DFT results

In₂AuPd₈ [Immm] by r²SCAN+SOC => density of states within about 0.4 eV of the Fermi energy 0.556 states/eV per atom
InScO₃ [R3], phosphorus incorporated on the oxygen sublattice (P_O) (site 2 of 2), substituted fraction x = 1/24 by DFT-PBEsol => net spin magnetization integrated over the cell 1 μB, largest local spin magnetic moment μ_spin 0.392 μB
CeSi₂ [I4₁/amd], (110) face, 8.6 Å thick film by DFT (r2SCAN) => mean nearest-neighbour (NN) spacing 2.580 angstrom, vertical distance between the film's topmost and bottommost nuclei 7.247 angstrom, min. internuclear distance 2.312 angstrom
β-As₂Te₃ [R3̄m], silicon incorporated on the tellurium sublattice (Si_Te) (3-fold site), substituted fraction x = 1/21 by DFT (r2SCAN) => calculated ε(lowest unoccupied) − ε(highest occupied) 0.048 eV
CoMnNbHf [F4̄3m], (110) face, 8.7 Å thick film by DFT (r2SCAN) => mean nearest-neighbour (NN) spacing 2.591 angstrom, vertical distance between the film's topmost and bottommost nuclei 6.809 angstrom, min. internuclear distance 2.527 angstrom
In₂Sr₃As₄ [C2/m], (010) face, 8.7 Å thick film by hybrid DFT (HSE06) => E_surf 0.68 J/m^2
Ba2SnTe3 [P-1], I substituting for Te (5-fold site), 1 in 18 by hybrid DFT (HSE06) (remark: doubtful) => calculated width of the largest electronic gap close to EF 1.489 eV, net spin magnetization integrated over the cell 1 μB, largest local spin magnetic moment μ_spin 0.285 μB
BiSn₃Pd₁₂ [P4/mmm], neutral palladium-site vacancy (V_Pd) (site 1 of 5), 32-atom cell, chemical potentials of the pure elements by DFT-PBEsol => formation enthalpy 1.49 eV
LiLa2ReO6 [P21/c], neutral Li-on-La antisite, 40-atom cell by DFT-PBEsol => calculated width of the largest electronic gap close to EF 2.008 eV, calculated ε(lowest unoccupied) − ε(highest occupied) 0.000 eV
ordered Cd₀.₇₅Zn₀.₂₅Te [Cm] by DFT-PBEsol => unit-cell parameter a 16.74 angstrom, cell parameter along the b axis 4.503 angstrom, lattice constant c 7.810 angstrom, mass density 5.816 g/cm3, mean nearest-neighbour (NN) spacing 2.723 angstrom, conventional-cell β 117.7 °
tetragonal spinel GeCu₂O₄, selenium incorporated on the copper sublattice (Se_Cu), substituted fraction x = 1/8 by PBEsol+DMFT (remark: not the ground state) => max. long-lived d moment (PM state) 0.849 μB, largest instantaneous d-shell magnetic moment 0.939 μB
La₂Ag₂SiSn [P3m1], neutral silicon-site vacancy (V_Si), 24-atom cell, chemical potentials of the pure elements by DFT (LDA) (remark: doubtful: it includes the strain energy of another functional's geometry) => formation enthalpy 2.43 eV
GaInSrO₄ [Imma] by SOGGA11 => E_form -1.59 eV atom⁻¹
TiRh2Al8 [Immm], neutral Al vacancy (next to 8 Al, 2 Rh and 2 Ti), 33-atom cell, from the pure elements by DFT (r2SCAN) => formation enthalpy 1.80 eV
Sr2Cu2ZnO2Se2 [I4/mmm] by hybrid DFT (HSE06) => mean atomic volume 17.0 Å³ per atom
Li₂TeCl₆ [P3̄1m], 2D sheet, 1 monolayer by PBEsol+D3(BJ) => harmonic mean of the directional hole effective masses 3.097 m_0
TaGaO₄ [Pnc2], (110) face, 8.5 Å thick film by hybrid DFT (HSE06) => E_surf 1.31 J/m^2
Co2Hf3Ge4 [C2/m], (010) surface, 4.0 Å film by DFT-PBEsol => density of states within about 0.2 eV of the Fermi energy 0.793 states/eV per atom
MoTe₂ [P6̄m2], 2D sheet, 2 monolayers by hybrid DFT (HSE06) => calculated VBM–CBM gap 1.47 eV; vs experimental value: MoTe2 (P63/mmc): optical gap 1.1 eV (nanostructure, 1 layer, absorption spectrum)
CuRb₄Si₂O₇ [P1̄] by DFT (r2SCAN) => calculated width of the largest electronic gap close to EF 1.541 eV, calculated ε(lowest unoccupied) − ε(highest occupied) 1.541 eV
ScCo2 [P63/mmc] by SevenNet-l3i5 (machine-learned potential) => E_form -0.39 eV atom⁻¹; vs experimental value: ScCo2 (Fd-3m): formation enthalpy -97.5 kJ/mol (give or take 0.022, by direct synthesis calorimetry)
ReWS₃Se [Cm], 2D sheet, 3 monolayers by MS-PBEl => calculated VBM–CBM gap 0.00 eV
MgNb2Ir3 [P4/mmm], neutral Nb-on-Mg antisite, 24-atom cell by DFT (r2SCAN) => density of states within about 0.4 eV of the Fermi energy 0.672 states/eV per atom
Ni₂PtFe₃ [P4/mmm] by DFT (r2SCAN) => unit-cell parameter a 2.618 angstrom, lattice constant c 10.66 angstrom, mass density 10.91 g/cm3, mean nearest-neighbour (NN) spacing 2.526 angstrom, min. internuclear distance 2.502 angstrom
TlGeSbBr₆ [P312], neutral lithium interstitial (Liᵢ), 27-atom simulation cell by hybrid DFT (HSE06) => calculated width of the largest electronic gap close to EF 2.135 eV, calculated ε(lowest unoccupied) − ε(highest occupied) 0.000 eV, net spin magnetization integrated over the cell 1 μB, largest local spin magnetic moment μ_spin 0.154 μB
roquesite (InCuS₂), iridium incorporated on the copper sublattice (Ir_Cu), substituted fraction x = 1/8 by DFT-PBEsol (remark: doubtful: the moment doesn't fit the electron count, so bands are partly filled on this k-mesh) => net spin magnetization integrated over the cell 0.741 μB, largest local spin magnetic moment μ_spin 0.290 μB
HPbSeBr [C2/m], neutral selenium-on-lead antisite (Se_Pb), 24-atom simulation cell by r²SCAN+rVV10 => calculated width of the largest electronic gap close to EF 1.805 eV, calculated ε(lowest unoccupied) − ε(highest occupied) 1.805 eV
GaCu₂La₂ [P4/mbm], (101) face, 3.5 Å thick film by DFT (r2SCAN) => workfunction 2.71 eV
Pt₅Mg₂Sb [Pbam] by hybrid DFT (HSE06) => density of states within about 0.4 eV of the Fermi energy 0.288 states/eV per atom
ordered MoSe₁.₅Te₀.₅ [Pm], tungsten incorporated on the molybdenum sublattice (W_Mo) (next to 2 Mo, 5 Se and 1 Te), substituted fraction x = 1/8 by r²SCAN+D3(BJ) => substitution energy E_sub 0.36 eV
In₃PdRh₂Zr₃ [P6̄2m] by DFT (r2SCAN) => bulk modulus K 142 GPa
Fe₂SrO₆ [P3̄1m] by DFT-PBEsol (remark: not the ground state) => elastic stiffness constant C44 43.47 GPa, largest local spin magnetic moment μ_spin 2.238 μB, Voigt-Reuss-Hill Poisson ratio ν_VRH 0.320, speed of sound (longitudinal, polycrystalline) 6.280 km s⁻¹, S-wave velocity of the polycrystalline material 3.234 km s⁻¹, Debye temperature from elastic wave velocities 467.4 K